Computed values

Within DFT (r2SCAN), a neutral zirconium-site vacancy (V_Zr) in rock-salt zirconium nitride (space group Fm-3m, cubic) (32-atom supercell) is found to have a DOS near EF (about ±0.4 eV) of 0.313 states/eV per atom.
HfTi2N3 (space group P-3m1, trigonal) was studied in DFT-PBEsol, where its cell parameter a equals 3.059 Å and its unit cell dimension c equals 7.427 Å.
Platinum at the ruthenium position (Pt_Ru) in LaRu2Al2B (space group P4/mmm, tetragonal) (site fraction 1/8) was studied in DFT (r2SCAN) (remark: doubtful: it includes the strain energy of another functional's geometry), where its substitutional energy equals -0.30 eV.
Within MS2, an atomically thin sheet of Hf3S4Se2 is found to have a CBM depth below vacuum of 5.12 eV.
A neutral hydrogen interstitial (H_i) in ZnCd3Se4 (space group P-43m, cubic) (32-atom supercell, elemental reference states) was studied in PET-OMat-S (machine-learned potential), where its formation enthalpy equals 1.22 eV.
A (010)-oriented surface of PtPdSi2 (space group Pmc21, orthorhombic) (18.2 Å thick layer) was studied in DFT-PBE, where its work function equals 4.77 eV.
A (11-20)-oriented surface of CdHgSSe (space group R3m, rhombohedral) (4.2 Å thick layer) was studied in HSE03, where its CBM depth below vacuum equals 3.81 eV.
Ag6AsPO8 (space group P23, cubic) was studied in SevenNet-l3i5 (machine-learned potential), where its largest normal-mode wavenumber at the simulation cell's Brillouin-zone center equals 898.8 cm^-1 and its formation energy referenced to the P-43n phases of Ag3PO4 and Ag3AsO4 equals -0.269 meV/atom.
Within RPBE, a neutral oxygen-site vacancy (V_O) (3-fold site) in phase III sodium sulfate (28-atom supercell) is found to have a theoretical largest gap near EF of 4.765 eV and a theoretical energy gap between occupied and unoccupied states of 4.765 eV.
Within LDA+U, cadmium at the aluminum position (Cd_Al) in zinc-blende aluminum nitride (site fraction 1/27) is found to have a net spin magnetization integrated over the cell of 0.997 μB and a largest on-site spin moment of 0.113 μB.
Within DFT (r2SCAN), the (001) surface of W2MoSi6 (space group C222) (13.3 Å film) (remark: doubtful: it includes the strain energy of another functional's geometry) is found to have a surface energy σ of 2.12 J/m².
A (111)-oriented surface of cuprous oxide (space group Pn-3m, cubic) (7.5 Å thick layer) was studied in DFT-PBE, where its CBM depth below vacuum equals 4.33 eV. When Cu2O (cuprite, Pn-3m) is measured, the electron affinity is 3.2 eV.
A neutral palladium self-interstitial (Pd_i) in face-centered cubic palladium (27-atom supercell, elemental reference states) was studied in MEAM (force field), where its formation enthalpy equals 7.10 eV.
Ru5Rh (space group Pmm2, orthorhombic) was studied in DFT (r2SCAN), where its DOS near EF (about ±0.4 eV) equals 0.847 states/eV per atom.
Nitrogen at the oxygen position (N_O) in MgZnO2 (space group P-4m2, tetragonal) (site fraction 1/16) was studied in DFT-PBE (remark: doubtful), where its substitutional energy equals 5.26 eV.
A (010)-oriented surface of NbVO5 (space group Cm, monoclinic) (5.6 Å thick layer) was studied in DFT-PBEsol, where its mean nearest-neighbour (NN) spacing equals 1.732 Å, its film thickness (nucleus to nucleus) equals 4.975 Å and its minimum distance between any two atoms equals 1.594 Å.